DFT results

crystal	symmetry	case	experiment	functional	result
Ca2TiO4	Pbca	-	-	PBEsol	optical dielectric constant 5.01; lowest optical phonon frequency ω_opt(Γ) 91 1/cm; highest zone-centre vibrational frequency including the LO shift 792 1/cm; average frequency of the IR-active modes 141 1/cm
CaTaO3	Cmcm, No. 63	-	-	r2SCAN+rVV10	net magnetization 0.00 Bohr magnetons per atom
mercuric fluoride	Pnma, No. 62	-	-	r²SCAN	net magnetization 0.00 Bohr magnetons per atom
MoFeP2	P6_3/mmc, No. 194	-	-	r2SCAN, from the optical spectrum	ω_p,intra 3.18 eV
Li6Pt7Al16	Fm-3m, No. 225	wavelength: 633, thickness: 10	-	PBEsol	color coordinate difference a* − b* -2
NaBaFeH7	Pmn2_1, No. 31	-	-	r²SCAN	density ρ 3.26 g cm⁻³; E_coh per atom 2.74 eV per atom
In3SbTe2	P-3m1	-	-	r2SCAN+rVV10	formation energy per atom -0.31 eV per atom
CaTiN2	Pmmn, No. 59	-	-	an independent-particle absorption spectrum (r2SCAN+rVV10, shifted to HSE06's gap)	birefringence at 589 nm 0.090; refractive index n (λ = 589 nm) 2.89; calculated absorption onset relative to the band gap 0.05 eV
SrCa2N2	P-3m1	-	-	DD-RSH-CAM with spin-orbit coupling	calculated band gap E_g 2.97 eV
scandium oxychloride	R-3m, No. 166	-	-	DD-r2SCANH	calculated band gap E_g 6.40 eV
strontium thiocyanate	Pnnm, No. 58	-	-	PBEsol	optical dielectric constant 3.39; lowest optical phonon frequency ω_opt(Γ) -18 1/cm; highest zone-centre vibrational frequency including the LO shift 2105 1/cm
tetragonal silver tetraiodomercurate	-	-	Ag2HgI4 (I-4): band gap = 2.45 eV (nanostructure, diffuse reflectance)	PBE	calculated minimum vertical gap between the valence and conduction bands 1.20 eV